DFT results

1. CaFeSn<sub>3</sub> in No. 223: DFT-r2SCAN compression modulus 55 GPa
2. CaHg<sub>2</sub>F<sub>6</sub> in No. 162: DFT-r2SCAN compression modulus 60 GPa
3. LiV5O7F in R3m: r²SCAN+U compression modulus 152 GPa
4. Zr<sub>5</sub>Al<sub>2</sub>C<sub>3</sub> in No. 166: DFT-r2SCAN compression modulus 142 GPa
5. RuScNi2Ba4O12 in R3m, #160: r²SCAN+U compression modulus 123 GPa
6. Li<sub>2</sub>Mn(CO<sub>3</sub>)<sub>2</sub>(O<sub>2</sub>) in No. 2: r²SCAN+U compression modulus 51 GPa
7. LiCuMgCrO<sub>4</sub> in No. 10: r²SCAN+U compression modulus 169 GPa
8. Lu3Cr2Si3 in Cmcm: DFT-r2SCAN compression modulus 96 GPa
9. MgSe in No. 215: DFT-r2SCAN compression modulus 24 GPa [experiment: MgSe (Fm-3m): bulk modulus 62.8 GPa (powder, energy-dispersive X-ray diffraction under pressure)]
10. MnRhAl in No. 123: DFT-r2SCAN compression modulus 140 GPa
11. MgSiN2 in R-3m: DFT-PBEsol compression modulus 234 GPa [experiment: MgSiN2 (Pna21): bulk modulus 184 GPa (powder)]
12. Y<sub>2</sub>ScAlO<sub>6</sub> in No. 14: DFT-r2SCAN compression modulus 196 GPa
13. ScRhB in No. 189: DFT-r2SCAN compression modulus 190 GPa
14. Fe2AlO4 in C2/c: r²SCAN+U compression modulus 189 GPa
15. Mo<sub>2</sub>Fe<sub>3</sub>Si in No. 212: DFT-r2SCAN compression modulus 224 GPa
16. HgIn<sub>2</sub>GeAs<sub>4</sub> in No. 31: DFT-r2SCAN compression modulus 59 GPa